{"compound": "trigonal Ge2SSe3", "space_group": "P3m1, no. 156", "method": "PBE+D3(BJ)", "lowest optical phonon at the zone centre (negative if imaginary) [cm⁻¹]": 27.04}
{"compound": "Cs4BiNbCl12", "space_group": "R-3m", "method": "PBE", "lowest optical phonon at the zone centre (negative if imaginary) [cm⁻¹]": -30.48}
{"compound": "tetragonal HfSnGe2O8", "space_group": "I-4, no. 82", "method": "MACE-MPA-0+D3(BJ) (machine-learned potential)", "lowest optical phonon at the zone centre (negative if imaginary) [cm⁻¹]": 124.2}
{"compound": "TeMoS6", "space_group": "P4/mmm", "method": "PET-MAD-S 1.6 (machine-learned potential)", "lowest optical phonon at the zone centre (negative if imaginary) [cm⁻¹]": -198.3}
{"compound": "CdI2", "system": "two-dimensional (2D) nanosheet", "method": "PBEsol", "lowest optical phonon at the zone centre (negative if imaginary) [cm⁻¹]": 29.77}
{"compound": "orthorhombic MgZnSeTe", "space_group": "Pmm2, no. 25", "method": "PBEsol", "lowest optical phonon at the zone centre (negative if imaginary) [cm⁻¹]": 54.35}
{"compound": "orthorhombic RuPdGe2", "space_group": "Pmc2_1, no. 26", "method": "PET-OMAD-S (machine-learned potential)", "lowest optical phonon at the zone centre (negative if imaginary) [cm⁻¹]": 92.44}
{"compound": "Al3P2As", "space_group": "P3m1", "method": "PBE+D3", "lowest optical phonon at the zone centre (negative if imaginary) [cm⁻¹]": 78.66}
{"compound": "trigonal AuCdSn2", "space_group": "P-3m1, no. 164", "method": "PBEsol", "lowest optical phonon at the zone centre (negative if imaginary) [cm⁻¹]": 57.63}
{"compound": "triclinic Si9Ge3N16", "space_group": "P1, no. 1", "system": "(100) plane strained biaxially by -1.5%", "method": "r²SCAN", "lowest optical phonon at the zone centre (negative if imaginary) [cm⁻¹]": 157.2, "mean electronic relative permittivity": 4.171, "long-wavelength refractive index (mean over directions)": 2.042}
{"compound": "tetragonal NiCu2Li", "space_group": "P4/mmm, no. 123", "method": "PET-OMat-S (machine-learned potential)", "lowest optical phonon at the zone centre (negative if imaginary) [cm⁻¹]": 167.3}
{"compound": "trigonal Al2NP", "space_group": "P3m1, no. 156", "system": "-2.25% (10-10) biaxial strain, out-of-plane dimension fixed", "method": "MACE-MPA-0 (machine-learned potential)", "lowest optical phonon at the zone centre (negative if imaginary) [cm⁻¹]": 158.0}
{"compound": "cubic Ag2AuSn", "space_group": "Fm-3m, no. 225", "method": "SevenNet-0 (machine-learned potential)", "lowest optical phonon at the zone centre (negative if imaginary) [cm⁻¹]": 56.49}
{"compound": "orthorhombic SnGeO4", "space_group": "Cmmm, no. 65", "method": "PET-OMat-S (machine-learned potential)", "lowest optical phonon at the zone centre (negative if imaginary) [cm⁻¹]": 84.76}
{"compound": "trigonal GeC", "space_group": "P3m1, no. 156", "system": "(0001) plane strained biaxially by -3%", "method": "PBEsol", "lowest optical phonon at the zone centre (negative if imaginary) [cm⁻¹]": 56.76, "mean electronic relative permittivity": 7.821, "long-wavelength refractive index (mean over directions)": 2.797, "birefringence (extraordinary less ordinary index)": 0.131}
{"compound": "2H-Ag", "system": "(0001) plane strained biaxially by +0.75%", "method": "SCC-DFTB (tight binding)", "lowest optical phonon at the zone centre (negative if imaginary) [cm⁻¹]": 40.30}
{"compound": "NiSb2", "space_group": "Pnnm", "system": "-1.6% biaxial strain in the (010) plane", "method": "r²SCAN", "lowest optical phonon at the zone centre (negative if imaginary) [cm⁻¹]": 92.10}
{"compound": "BiSb5Se6", "space_group": "P3m1", "method": "MACE-MPA-0+D3(BJ) (machine-learned potential)", "lowest optical phonon at the zone centre (negative if imaginary) [cm⁻¹]": 22.43}
{"compound": "HgZn2SeTe2", "space_group": "P3m1", "system": "-3.6% biaxial strain in the (0001) plane, other dimensions held", "method": "PET-OMat-S (machine-learned potential)", "lowest optical phonon at the zone centre (negative if imaginary) [cm⁻¹]": 17.01}
{"compound": "rhombohedral Li2BiSbS6", "space_group": "R-3, no. 148", "method": "PET-OMat-S (machine-learned potential)", "lowest optical phonon at the zone centre (negative if imaginary) [cm⁻¹]": 42.88}
{"compound": "marcasite-type RuP2", "space_group": "Pnnm", "system": "+2% uniaxial strain along [100]", "method": "LDA", "lowest optical phonon at the zone centre (negative if imaginary) [cm⁻¹]": 190.4}
{"compound": "InGaSb2", "space_group": "P3m1", "method": "PET-OMat-S (machine-learned potential)", "lowest optical phonon at the zone centre (negative if imaginary) [cm⁻¹]": 31.59}
{"compound": "trigonal Al2PSb", "space_group": "P3m1, no. 156", "method": "PBE", "lowest optical phonon at the zone centre (negative if imaginary) [cm⁻¹]": 68.99}
{"compound": "zinc-blende SiGe", "system": "(110) plane strained biaxially by +1.2%", "method": "PBE+rVV10L", "lowest optical phonon at the zone centre (negative if imaginary) [cm⁻¹]": 390.7}
{"compound": "Sn2CuO3", "space_group": "Cmm2", "method": "SevenNet-0 (machine-learned potential)", "lowest optical phonon at the zone centre (negative if imaginary) [cm⁻¹]": 49.51}
{"compound": "alpha-BeSO4", "system": "pressure: 4 GPa", "method": "PBE", "lowest optical phonon at the zone centre (negative if imaginary) [cm⁻¹]": 197.4, "mean electronic relative permittivity": 2.502}
{"compound": "orthorhombic Cs2Ba2Cl5Br", "space_group": "Cmmm, no. 65", "method": "PET-OMAD-S (machine-learned potential)", "lowest optical phonon at the zone centre (negative if imaginary) [cm⁻¹]": -45.34}
{"compound": "orthorhombic KScHf2O6", "space_group": "Amm2, no. 38", "method": "SevenNet-0+D3(BJ) (machine-learned potential)", "lowest optical phonon at the zone centre (negative if imaginary) [cm⁻¹]": -47.85}
{"compound": "orthorhombic Pb3Hg3Zn2Se8", "space_group": "Cmm2, no. 35", "method": "r²SCAN", "lowest optical phonon at the zone centre (negative if imaginary) [cm⁻¹]": -30.83}
{"compound": "rhombohedral RbO3Cl", "space_group": "R3m, no. 160", "experiment": "refractive index = 1.484 (powder, at 589 nm, along c, grain immersion in white light)", "method": "PBE", "lowest optical phonon at the zone centre (negative if imaginary) [cm⁻¹]": 71.49, "mean electronic relative permittivity": 2.298, "long-wavelength refractive index (mean over directions)": 1.516, "birefringence (extraordinary less ordinary index)": -0.120}
{"compound": "half-Heusler ScPtSb", "space_group": "F-43m, no. 216", "method": "PBEsol", "lowest optical phonon at the zone centre (negative if imaginary) [cm⁻¹]": 158.2}
{"compound": "rhombohedral PdCo3Si4", "space_group": "R3, no. 146", "method": "PBE", "lowest optical phonon at the zone centre (negative if imaginary) [cm⁻¹]": 127.6}